1. Ca4H6BrCl (C2/m, no. 12), +1.5% equibiaxial strain in (010): r2SCAN meta-GGA volume 14.8 Å³ per atom
2. Mg3SSe2 (Immm), +2% biaxial strain in the (001) plane: r²SCAN+rVV10 volume 19.8 Å³ per atom
3. RbK4F5 (C2/m, no. 12): r²SCAN0 volume 19.3 Å³ per atom
4. LaAu4Sn (P6/mmm): r2SCAN meta-GGA volume 22.3 Å³ per atom
5. Sc2Co3Ga (R-3m), +1% uniaxial strain along [1-100]: r2SCAN meta-GGA volume 13.9 Å³ per atom
6. Al5N2P2Sb (R3m, no. 160), under uniaxial strain of +0.75% in the [11-20] direction: DFT (PBEsol) volume 17.2 Å³ per atom
7. Al4AsSb3 (Pmm2, no. 25): DFT (PBEsol) volume 27.5 Å³ per atom
8. NaLi3Sr2Se4 (Cm, no. 8): DFT (PBEsol) volume 23.8 Å³ per atom
9. Sn3GeSe4 (Cm, no. 8), P = 1 GPa: r2SCAN meta-GGA volume 31.0 Å³ per atom
10. tetragonal InTe (I4/mcm): r2SCAN meta-GGA volume 33.3 Å³ per atom; vs measured: InTe (Fm-3m): volume 29.22 Å³/atom (diffraction)
11. Ca2La4CoNi3 (Cm), -2% biaxial strain in the (001) plane: r²SCAN+SOC volume 26.2 Å³ per atom
12. MgSnN2 (P3m1): PET-OMAD-S (machine-learned potential) volume 14.0 Å³ per atom